tetragonal lithium selenoindate in P4̄m2, No. 115 by HSE06 hybrid DFT → theoretical energy gap 2.20 eV; vs experimental value: LiInSe2 (Pna21): band gap 2.83 eV (300 K, UV-vis-NIR transmission)
monoclinic Bi₂OSr₄ in P2₁/c, No. 14 by HSE06 hybrid DFT → theoretical energy gap 1.03 eV
monoclinic BaP₄Si₃Zn in P2₁/m, No. 11 by HSE06 hybrid DFT → theoretical energy gap 1.29 eV
triclinic La₅O₁₈Sc₃Ti₃ in P1̄, No. 2 by HSE06 hybrid DFT → theoretical energy gap 4.54 eV
NbGe in P213 by HSE06 hybrid DFT → theoretical energy gap 0.00 eV
Al8O7Cl8 in Pmm2 by HSE06 hybrid DFT → theoretical energy gap 3.92 eV
Pd2Cu in Immm by r2SCAN meta-GGA → theoretical energy gap 0.00 eV
Mg13Ni4TcO18 in P4/nmm by r2SCAN+U → theoretical energy gap 0.85 eV